Simulation summary

| Compound | Space group | observed | Method | Remark | Result |
|---|---|---|---|---|---|
| Pd5Ag2S | I4mm, #107 | - | PBEsol | without LO-TO splitting | highest phonon wavenumber at q = 0 (without LO–TO splitting) 351 cm^-1 |
| BaCu2O2 | I41/amd | volume = 16.48 Å³/atom (diffraction) | rigid-ion Morse (force field) | doubtful: it relaxed to a cell whose proportions differ from the given one's by over 8% | mean atomic volume 16.0 Å^3/atom |